Computed values

r2SCAN+rVV10 gives Rb2SiS3 (space group C2/m) a bulk modulus of 21 GPa.
r2SCAN predicts that Ca2Pt12Si7 (space group P-3) has a bulk modulus of 190 GPa.
r2SCAN+rVV10 gives Na3BeH5 (space group I4/mcm) a bulk modulus of 29 GPa.
r2SCAN gives Mo3CoB3 (space group Cmcm) a bulk modulus of 328 GPa.
r2SCAN gives Mn2Fe3Ga3 (space group C2/m) a bulk modulus of 106 GPa.
r2SCAN gives Zr3Co (space group Cmcm) a bulk modulus of 99 GPa.
r2SCAN+rVV10 gives Mg2HgZn2Se5 (space group I-4m2) a bulk modulus of 57 GPa.
r2SCAN predicts that antiperovskite MgCo3C has a bulk modulus of 182 GPa.
r2SCAN+rVV10 gives huntite CaMg3(CO3)4 a bulk modulus of 114 GPa.
r2SCAN gives Sc2ZrN3 (space group P-3m1) a bulk modulus of 229 GPa.
r2SCAN+rVV10 predicts that zinc-blende MgSe (space group F-43m) has a bulk modulus of 51 GPa. In experiments on MgSe (Fm-3m), the bulk modulus is 62.8 GPa (powder, energy-dispersive X-ray diffraction under pressure).
r2SCAN predicts that Ti3CN2 (space group Immm) has a bulk modulus of 286 GPa.
r2SCAN+rVV10 gives AsSCl (space group P21/c) a bulk modulus of 12 GPa.
r2SCAN predicts that ZrV6P4 (space group P-6m2) has a bulk modulus of 180 GPa.
r2SCAN gives HfZn3Ga3 (space group P4/mmm) a bulk modulus of 93 GPa.
r2SCAN+rVV10 gives thallium bismuth selenide (space group R-3m) a bulk modulus of 43 GPa. Measurements on TlBiSe2 (R-3m) find a bulk modulus of 35.1 GPa (powder, equation of state under pressure).